Simulation summary

Formula; Symmetry; System; Theory; Mean atomic volume [Å³/atom]; measured
NbTiN2; R3m; -; PBEsol; 12.4; -
ordered BeSe0.5S0.5; P-4m2; -; PBEsol; 15.5; -
ordered Sr0.25Ca0.75O; Pm-3m; -; PBEsol; 14.5; -
Ru2GeSi; P4/mmm; -; PBE; 13.4; -
A15 trimolybdenum silicide; Pm-3n; -; r2SCAN; 14.6; volume 14.58 Å³/atom (diffraction)
ZnO; F-43m; +2.25% biaxial strain in the (001) plane; RPBE; 13.0; unstrained ZnO (P63mc): volume 11.90 Å³/atom (293 K, diffraction)
gamma-vanadium dihydride; Fm-3m; -; PBEsol; 6.0; volume 6.49 Å³/atom (diffraction)
ordered ZnTe0.5S0.5; P-4m2; -; LDA; 22.4; -
SrGa2 (strontium digallide); P6/mmm; -; PET-OMat-S (machine-learned potential); 26.4; -
BeAu; Pm-3m; -; MS2; 12.5; BeAu (P213): volume 12.71 Å³/atom (diffraction)
InGaN2; P-4m2; -; PBEsol; 13.3; -
NaCl-type lutetium monosulfide; -; -; MACE-MPA-0 (machine-learned potential); 19.7; volume 18.82 Å³/atom (diffraction)
half-Heusler ScNiSb; -; -; LDA; 17.7; -
AuCuIn2; P-3m1; -; PBE; 21.2; -
NiAs-type zirconium monotelluride; -; -; PBEsol; 23.2; volume 22.75 Å³/atom (diffraction)
NaCl-type barium monosulfide; -; (001)-plane biaxial strain: +1%; r2SCAN+D3(BJ); 33.4; unstrained BaS (Fm-3m): volume 32.58 Å³/atom (diffraction)
RhAl (rhodium aluminide); R-3m; -; PET-OMAD-S (machine-learned potential); 13.1; -
MgO (magnesium monoxide); Fm-3m; (111)-plane biaxial strain: +2%; PET-OMAD-S (machine-learned potential); 9.7; unstrained MgO (Fm-3m): volume 9.33 Å³/atom (298 K, diffraction)
KLiS; F-43m; -; vdW-DF2; 27.2; -
Mg4PbGe; P4/mmm; -; TPSS; 24.1; -
ordered PbTe0.75Se0.25; Pm-3m; -; GFN1-xTB (tight binding); 29.2; -
AlB2N2P; P3m1; -; LDA; 9.3; -
Cd3SnS4; P4/mmm; -; PET-OMAD-S (machine-learned potential); 20.6; -
tetragonal lead(II) titanate; P4mm; at 15 GPa; PBE; 11.7; PbTiO3 (P4mm) at ambient pressure: volume 12.66 Å³/atom (90 K, diffraction)
ZrPtGe; F-43m; -; PW91; 20.0; ZrPtGe (Pnma): volume 16.91 Å³/atom (295 K, diffraction)
Zr3ScN4; Pm-3m; -; PBE; 11.9; -
TaWC2; P-6m2; -; SevenNet-l3i5 (machine-learned potential); 11.0; -
Al3Pb; Pm-3m; -; EAM (force field); 21.5; -
wurtzite ZnS; P63mc; -3% uniaxial strain along [0001]; PBEsol; 19.0; unstrained ZnS (P63mc): volume 19.81 Å³/atom (diffraction)
Nb2W2C3; I4/mmm; -; PBE; 12.1; -
rosiaite (lead metaantimonate); -; -; r2SCAN; 14.7; volume 14.49 Å³/atom (diffraction)
Zr2ScB6; R-3m; -; PET-OMAD-S (machine-learned potential); 10.0; -